NaNbO3 (space group Im-3) | r2SCAN meta-GGA | mean atomic volume: 12 Å^3/atom; vs measured: NaNbO3 (Pbcm): volume = 11.89 Å³/atom (diffraction)
orthorhombic Fe₆LiN₂Pd (space group Immm) | r2SCAN meta-GGA | mean atomic volume: 11 Å^3/atom
orthorhombic O₂PdRb₂ (space group Immm) | r2SCAN+rVV10 | mean atomic volume: 17 Å^3/atom
tetragonal As₂Co₃Mn₅ (space group P4₂/mmc) | r2SCAN meta-GGA | mean atomic volume: 13 Å^3/atom